Formula; Symmetry; observed; Theory; Remark; Maximum zone-center phonon frequency (no LO-TO splitting) [cm⁻¹]
diamond-cubic germanium; Fd-3m; highest zone-centre phonon = 301 cm⁻¹ (Raman spectroscopy); DFT (PBE); without LO-TO splitting; 275